DFT results

| crystal | symmetry | system | functional | remark | work function [eV] | measured |
|---|---|---|---|---|---|---|
| FeCoPt | Imm2 | (1 0 0) face, 6.6 Å film | RPBE | - | 4.29 | - |
| tetragonal LaC2 | I4/mmm | (001) surface, 9.8 Å film | r²SCAN | - | 3.91 | - |
| CoWP | Pnma | (0 1 0) face, 3.7 Å film | rev-vdW-DF2 | - | 4.80 | - |
| TaW | P2/m | (0 1 0) face, 11.3 Å film | rev-vdW-DF2 | - | 4.97 | - |
| TiNbAlC | P3̄m1 | (112̄0) face, 4.6 Å film | GGA-PBEsol | - | 3.76 | - |
| PtNiGeSi | Pmc2₁ | (0 1 0) face, 11.9 Å film | GGA-PBEsol | - | 4.83 | - |
| Pd | Fm3̄m | (1 1 0) face, 13.9 Å film | LDA | - | 5.28 | work function = 5.07 eV ((110) face, from a review of measurements) |
| NbSSe | P63mc | sheet, 2 layers | MS2 | doubtful | 5.96 | - |
| HfZr2N3 | P-3m1 | (10-10) surface, 8.3 Å film | GGA-PBEsol | - | 3.79 | - |
| Al₄C₂Si | R3̄m | (112̄0) face, 5.3 Å film | r²SCAN | - | 4.24 | - |
| h-TiAl₂ | - | (0 1 0) face, 12.1 Å film | RPBE | - | 3.88 | - |
| ordered Sn₀.₅Ge₀.₅ | - | (100) film, about 11 Å thick, with Si for the outermost Sn | GGA-PBEsol | - | 4.25 | - |
| ScAgGe | - | (10-10) film, about 8 Å thick (on the ordered crystal's own axes) | LDA | doubtful | 4.07 | - |
| YS | - | (001) film, about 11 Å thick, with Gd for the outermost Y | GGA-PBEsol | - | 2.32 | - |
| anti-CdI2-type Ti2O | P-3m1 | (10-10) surface, 10.3 Å film | LDA | - | 3.42 | - |
| NbWMo | Fmm2 | (0 1 0) face, 9.0 Å film | GGA-PBEsol | - | 4.65 | - |